compound & symmetry & system & measured & theory & remark & highest Γ-point phonon frequency [cm-1] \\
\hline
LiInAuSn intermetallic & F-43m, No. 216 & - & - & DFT-PBEsol & without LO-TO splitting & 230 \\
barium hafnium oxide (BaHfO$_2$) & R3m, No. 160 & - & - & MACE-MPA-0 (machine-learned potential) & without LO-TO splitting & 570 \\
molybdenum selenide (MoSe$_2$) & - & free-standing 2D crystal, biaxial in-plane strain ε = -0.5% & - & GFN1-xTB (tight binding) & without LO-TO splitting & 304 \\
H$_{2}$KLiS$_{2}$ & P-4m2 & - & - & PET-OMAD-S (machine-learned potential) & without LO-TO splitting & 2536 \\
CoMn intermetallic & Pm-3m, No. 221 & - & - & DFT-PBEsol & without LO-TO splitting & 274 \\
anti-La2O3-type Mg$_3$Sb$_2$ & - & (11-20) in-plane biaxial strain of +1%, no out-of-plane cell relaxation & - & PET-OMat-S (machine-learned potential) & without LO-TO splitting & 233 \\
Bi$_2$O$_2$Se & I4/mmm, No. 139 & - & - & WC & without LO-TO splitting & 444 \\
Ge$_2$SiN$_4$ & Cc, No. 9 & [010] axis strained by -3%, remaining dimensions unchanged & - & DFT-PBEsol & without LO-TO splitting & 926 \\
LaRh$_2$InBi intermetallic & I4mm, No. 107 & - & - & PET-OMat-S (machine-learned potential) & without LO-TO splitting & 210 \\
B$_2$NP & R3m, No. 160 & +2% isotropic strain within the (0001) plane & - & PET-MAD-S 1.6 (machine-learned potential) & without LO-TO splitting & 1004 \\
NiTa$_2$ intermetallic & Fm-3m, No. 225 & - & - & DFT-PBEsol & without LO-TO splitting & 208 \\
tin zirconium niobium sulfide (SnZrNb$_2$S$_8$) & P3m1, No. 156 & - & - & PBE+D3(BJ) & without LO-TO splitting & 380 \\
ilmenite-type MgSiO$_3$ & - & - & highest zone-centre phonon 802 cm⁻¹ (powder, 293 K, Raman spectroscopy) & BLYP & without LO-TO splitting & 747 \\
Cd$_6$S$_3$Se$_2$Te & P3m1, No. 156 & - & - & SevenNet-l3i5 (machine-learned potential) & without LO-TO splitting & 261 \\
WMoAl$_{10}$ intermetallic & P312, No. 149 & - & - & EAM (force field) & without LO-TO splitting & 280 \\
HfWN2 & P-6m2 & - & - & optB88-vdW & without LO-TO splitting & 602 \\
Mg6ZnS7 & R-3m & - & - & SevenNet-0 (machine-learned potential) & without LO-TO splitting & 318 \\
ruthenium silicide (RuSi$_2$) & Fm-3m, No. 225 & - & - & DFT-PBEsol & without LO-TO splitting & 268 \\
lithium silicide (LiSi$_2$) & P-3m1, No. 164 & - & - & DFT-PBEsol & without LO-TO splitting & 483 \\
Si-XII & - & +1% isotropic strain within the (0001) plane & unstrained Si (diamond cubic, Fd-3m): highest zone-centre phonon 520 cm⁻¹ (single crystal, micro-Raman) & SCC-DFTB (tight binding) & without LO-TO splitting & 476 \\
L12 Ni$_3$Au & - & - & - & MACE-MPA-0 (machine-learned potential) & without LO-TO splitting & 225 \\
Zn$_2$SSe & - & free-standing 2D crystal & - & DFT-PBEsol & without LO-TO splitting & 275 \\
GeSb2S4 & R3m & at 6 GPa & - & rVV10 & without LO-TO splitting & 305 \\
cesium titanium chloride (Cs$_2$TiCl$_6$) & Fm-3m, No. 225 & - & - & DFT-PBEsol & without LO-TO splitting & 326 \\
tungsten sulfide (WS$_2$) & - & free-standing 2D crystal & - & PET-OMAD-S (machine-learned potential) & without LO-TO splitting & 429 \\
rock-salt AgCl & Fm-3m, No. 225 & (111) in-plane biaxial strain of +2.4%, no out-of-plane cell relaxation & unstrained AgCl (Fm-3m): highest zone-centre phonon 105 cm⁻¹ (290 K, far-infrared reflection) & PBE+D3(BJ) & without LO-TO splitting & 98 \\
Y$_4$As$_2$S$_3$ & P-6m2, No. 187 & - & - & DFT-PBEsol & without LO-TO splitting & 369 \\
Cu$_2$CN$_2$ & I4/mmm, No. 139 & -1.5% isotropic strain within the (100) plane & - & vdW-DF-cx & without LO-TO splitting & 1954 \\
PdMg intermetallic & P4/mmm, No. 123 & - & - & PET-OMAD-S (machine-learned potential) & without LO-TO splitting & 253 \\
Hf$_6$VSiC$_4$ & P-6m2, No. 187 & - & - & PET-OMat-S (machine-learned potential) & without LO-TO splitting & 652 \\
aluminum nitride (AlN) & - & -1.5% isotropic strain within the (0001) plane & AlN (F-43m): highest zone-centre phonon 646 cm⁻¹ (film, infrared spectroscopic ellipsometry) & MEAM (force field) & without LO-TO splitting & 833 \\
In3GaN3As & P3m1 & +1% biaxial strain in the (11-20) plane & - & DFT-PBEsol & without LO-TO splitting & 539 \\